At the PW91 level, NaCrSe2 (R-3m) (+3% biaxial strain in the (0001) plane) shows a magnetic moment of 0.75 Bohr magnetons per atom. Experiment gives unstrained NaCrSe2 (R-3m) a saturation moment per atom of 0.75 μB (single crystal, in a saturating field, 2 K, SQUID magnetometry).
At the PBE level, wurtzite ZnSe (P6$_3$mc) shows a V/N of 23.8 Å3/atom. In the lab, it shows a volume of 22.39 Å³/atom (diffraction).
According to PBEsol, T2-MgAl2C2 (P-3m1) (-2.4% biaxial strain in the (11-20) plane) has a V/N of 11.0 Å3/atom. In experiments on unstrained MgAl2C2 (P-3m1), the volume is 11.49 Å³/atom (298 K, diffraction).
According to PBE, Sc$_2$ZnPb (P4/mmm) has an average DOS within approximately ±0.2 eV of the Fermi level of 0.644 states/eV per atom and a Fermi velocity averaged over the Fermi surface of 3.121 10⁵ m/s.
At the MACE-MPA-0 (machine-learned potential) level, Ga4NAsSb2 (R3m) shows a lowest Γ-point phonon frequency excluding acoustic modes (imaginary reported as negative) of 34.32 cm-1.
According to SevenNet-l3i5 (machine-learned potential), SnCd$_2$Se$_2$Te (P$\bar{3}$m1) has a ΔE$_f$ of -0.39 eV per atom.
According to GW (G₀W₀@LDA), HfZrO$_4$ (P$\bar{4}$m2) (P = 20 GPa) has a computed min. direct gap of 6.266 eV.
According to r2SCAN, LiCa3MgB3N6 (R-3m) has a V/N of 12.0 Å3/atom.
According to LDA, YScAs$_2$ (P4/mmm) has a bulk modulus B of 92 GPa.
According to SCAN, CsLuMn$_2$O$_6$ (P$\bar{6}$m2) (P = 3 GPa) has a largest atomic spin magnetic moment of 2.680 μ_B.
At the PBEsol level, Cd$_3$S$_2$Se (P$\bar{3}$m1) shows a crystallographic density D$_x$ of 6.481 g/cc, an average nearest-neighbor distance of 2.725 Å, an a-axis length of 3.868 Å, a unit cell dimension c of 9.497 Å and an avg. NN distance at the Cd site (6 neighbors) of 2.738 Å.
According to PBE, EuPbTe$_2$ (R$\bar{3}$m) (uniaxial [0001] strain of +1.6%) has a largest atomic spin magnetic moment of 6.640 μ_B, a strain energy of 0.900 meV/atom and a uniaxial stress (+ tensile, − compressive) of 0.572 GPa.
At the RPBE level, a two-dimensional structure of InTeI (ε = +3% along the shortest lattice translation, zero transverse strain) shows an ionisation energy of 6.08 eV.
At the r2SCAN level, CsMoIn$_2$F$_6$ (Fm$\bar{3}$m) shows a largest atomic spin magnetic moment of 2.549 μ_B.
According to PBEsol, Ge$_3$As$_4$ (P$\bar{4}$3m) has a bulk modulus B of 56 GPa.
At the MACE-MPA-0 (machine-learned potential) level, MgNiO$_2$ (R$\bar{3}$m) (-1.2% equibiaxial strain in (0001)) shows a V/N of 9.5 Å3/atom.
According to PBEsol, L12 Pt$_3$Sn has an average DOS within approximately ±0.2 eV of the Fermi level of 0.301 states/eV per atom and a Fermi velocity averaged over the Fermi surface of 2.981 10⁵ m/s.
According to PBE, TaAl$_5$ (P6$_3$22) has a V/N of 16.3 Å3/atom.
At the PBEsol level, LaTi$_2$BiO$_6$ (Cm) shows an a-axis length of 5.723 Å, a unit cell dimension b of 5.419 Å, a unit cell dimension c of 7.864 Å, a crystallographic density D$_x$ of 7.390 g/cc, an average nearest-neighbor distance of 2.064 Å and an interaxial angle β in the conventional cell of 96.17 degrees.
At the GFN1-xTB (tight binding) level, In2AlGaN4 (Cm) (+1% biaxial strain in the (100) plane, other dimensions held) shows a strain energy of 1.814 meV/atom and a mean biaxial stress (tension positive) of 1.913 GPa.
At the PET-OMAD-S (machine-learned potential) level, Ge$_7$Si (P3m1) (remark: without LO-TO splitting) shows a highest optical phonon frequency at Γ of 381 cm-1.
At the EAM (force field) level, CoCuAl (P3m1) (remark: doubtful: it relaxed to a cell whose proportions differ from the given one's by over 8%) shows a lowest Γ-point phonon frequency excluding acoustic modes (imaginary reported as negative) of 88.89 cm-1.
At the PET-OMat-S (machine-learned potential) level, W$_2$MoO$_9$ (Cmmm) ((001)-plane biaxial strain: +4.5%, cell clamped out of plane) shows a strain energy of 76.67 meV/atom and a mean biaxial stress (tension positive) of 16.02 GPa.
According to PBEsol, Fe4Ni (Fmmm) has a first-shell Fe bond distance (max.) of 2.424 Å.